{"formula": "rhombohedral Sb2Te3", "case": "+1.2% shear strain between [11-20] and [1-100]", "xc": "HSE06+D3", "theoretical band gap [eV]": 0.36, "experiment": "unstrained Sb2Te3 (R-3m): band gap = 0.3 eV (300 K)"}
{"formula": "Cd1 Pb3 S1 Se3", "sg": "P4mm, no. 99", "case": "+0.5% biaxial strain in the (001) plane", "xc": "PET-OMat-S (machine-learned potential)", "volume [Å³ per atom]": 28.1}
{"formula": "Al1 Ga1 O3", "sg": "C2/c, no. 15", "case": "on the lattice of ScGaO3", "xc": "SCAN+rVV10", "theoretical smallest direct gap [eV]": 2.417, "experiment": "Al1 Ga1 O3 (alloy, R-3c): band gap = 6.45 eV (film, XPS energy-loss onset)"}
{"formula": "C2H4N4", "sg": "P2_1/c, no. 14", "xc": "N12", "mean electron effective mass [electron masses]": 2.60}
{"formula": "C5H5I3Zr", "sg": "P2_1/m, no. 11", "case": "at 1.5 GPa", "xc": "rVV10", "volume [Å³ per atom]": 17.3}
{"formula": "ordered PbSn3Se3.5S0.5", "sg": "Cm, no. 8", "case": "-2% biaxial strain in the (010) plane", "xc": "r2SCAN+rVV10", "mean electron effective mass [electron masses]": 0.19}
{"formula": "ZnAl2SnO6", "sg": "R3", "xc": "DFT-LDA", "mean electron effective mass [electron masses]": 0.33}
{"formula": "F4 Rb2 V1", "sg": "I4/mmm, no. 139", "case": "spins parallel", "xc": "GGA-PBEsol", "volume [Å³ per atom]": 16.8}
{"formula": "ReO3", "sg": "P6/mmm", "case": "on the lattice of WO3", "xc": "r2SCAN meta-GGA", "remark": "without LO-TO splitting", "highest zone-center phonon frequency [cm⁻¹]": 841}
{"formula": "Bi1 Br6 Cs1 Ge1", "sg": "P312, no. 149", "xc": "AM05", "theoretical smallest direct gap [eV]": 2.743}
{"formula": "Fe2 Pd1 Pt1", "sg": "Pmmm, no. 47", "xc": "PET-OMat-S (machine-learned potential)", "lowest optical phonon at the zone centre (negative if imaginary) [cm⁻¹]": 103.0}
{"formula": "Al2 Ge1 In2 Mg1 Se8", "sg": "Cm, no. 8", "case": "on the lattice of MgGeAl2In2S8", "xc": "HSE06 hybrid DFT", "theoretical band gap [eV]": 0.00}
{"formula": "Ca1 Ga1 Ir1 O6 Sr1", "sg": "Cm, no. 8", "case": "+2% uniaxial strain along [001], other dimensions held", "xc": "GGA-PBEsol", "theoretical band gap [eV]": 0.00}
{"formula": "Lu2 Se1 Si1", "sg": "R-3m, no. 166", "case": "on the lattice of Sc2SiSe", "xc": "TM", "theoretical band gap [eV]": 0.00}
{"formula": "Hf2Ni6B", "sg": "Fm-3m", "xc": "GGA-PBEsol", "density of states within about 0.2 eV of the Fermi level [states/eV per atom]": 0.716}
{"formula": "Cl6 Cs2 Na1 Yb1", "sg": "Fm-3m, no. 225", "case": "-2.4% biaxial strain in the (001) plane", "xc": "GGA-PBEsol", "volume [Å³ per atom]": 28.5}
{"formula": "Sr4Zn3Si", "sg": "Pmm2", "xc": "DFT-LDA", "theoretical band gap [eV]": 0.00}
{"formula": "Co1 Pt2 Sc3", "sg": "P4/mmm, no. 123", "case": "at 12 GPa", "xc": "GGA-PBEsol", "lattice constant a [Å]": 3.151, "lattice constant c [Å]": 9.260, "density [g/cm³]": 10.54, "mean distance to the nearest neighbour [Å]": 2.694, "shortest distance from Co to its first shell of neighbours [Å]": 2.652, "longest distance from Co to its first shell of neighbours [Å]": 2.652}
{"formula": "Ba2Zn7Ge", "sg": "P-4m2", "case": "on the lattice of Ba2Zn7Cd", "xc": "optPBE-vdW", "density of states within about 0.2 eV of the Fermi level [states/eV per atom]": 0.707}
{"formula": "Cu4 Mg1 Ti3", "sg": "R-3m, no. 166", "xc": "GGA-PBEsol", "volume [Å³ per atom]": 14.2}
{"formula": "Pd1 Ru3 Zr8", "sg": "P4/mmm, no. 123", "xc": "GGA-PBEsol", "formation energy [eV per atom]": -0.43}
{"formula": "Fe2 Mn3 Pd1", "sg": "P3m1, no. 156", "xc": "revTPSS", "remark": "not the ground state", "density of states within about 0.2 eV of the Fermi level [states/eV per atom]": 1.018, "spin polarisation near the Fermi level [%]": -60.23, "largest spin moment on one atom [μB]": 3.522}
{"formula": "As1 O1", "sg": "Cmc2_1, no. 36", "case": "at 4.5 GPa", "xc": "r2SCAN+D3(BJ)", "lattice constant a [Å]": 10.56, "lattice constant b [Å]": 3.890, "lattice constant c [Å]": 7.798, "density [g/cm³]": 5.654, "mean distance to the nearest neighbour [Å]": 1.781, "mean distance from the O site to its 4 nearest neighbours [Å]": 2.232}
{"formula": "Al1 La1 O1 Se2", "sg": "P4/nmm, no. 129", "xc": "GGA-PBEsol", "hole mass (harmonic mean over directions) [m_e]": 0.401}
{"formula": "F6 Pt1 Ta1", "sg": "C2/m, no. 12", "xc": "SevenNet-0 (machine-learned potential)", "remark": "doubtful: it includes the strain energy of another functional's geometry", "formation energy [eV per atom]": -2.19}
{"formula": "P1 Sc4 Sn1 Te2", "sg": "P2/m, no. 10", "xc": "r2SCAN+D3(BJ)-ATM+SOC", "theoretical band gap [eV]": 0.00}
{"formula": "Br3 I1", "sg": "P-1, no. 2", "xc": "HSE06+D3", "lattice constant a [Å]": 5.818, "lattice constant b [Å]": 6.413, "lattice constant c [Å]": 8.886, "density [g/cm³]": 3.947, "mean distance to the nearest neighbour [Å]": 2.609, "shortest distance from I to its first shell of neighbours [Å]": 2.522}
{"formula": "wurtzite ZnO", "sg": "P63mc", "xc": "TPSSh", "theoretical band gap [eV]": 1.72, "experiment": "band gap = 3.2 eV (wurtzite)"}
{"formula": "Au1 In1 S2", "sg": "P4_2/m, no. 84", "case": "+0.5% biaxial strain in the (001) plane", "xc": "r2SCANh", "theoretical smallest direct gap [eV]": 4.119}
{"formula": "body-centered cubic Ag", "case": "+3.6% uniaxial strain along [001]", "xc": "r2SCAN+D3(BJ)", "remark": "doubtful", "energy relative to the unstrained cell [meV/atom]": -5.000}
{"formula": "Ba3 Ge1 O1", "sg": "Pm-3m, no. 221", "case": "on the lattice of Ba3SnO", "xc": "LC-ωPBE", "theoretical band gap [eV]": 3.63, "experiment": "unstrained Ba3 Ge1 O1 (orthorhombic inverse perovskite, Pnma): band gap = 0.58 eV (ceramic, 300 K, diffuse reflectance)"}
{"formula": "C2 Sb1 Sn1 Zr4", "sg": "P-6m2, no. 187", "case": "at 6 GPa", "xc": "r2SCAN meta-GGA", "volume [Å³ per atom]": 17.4}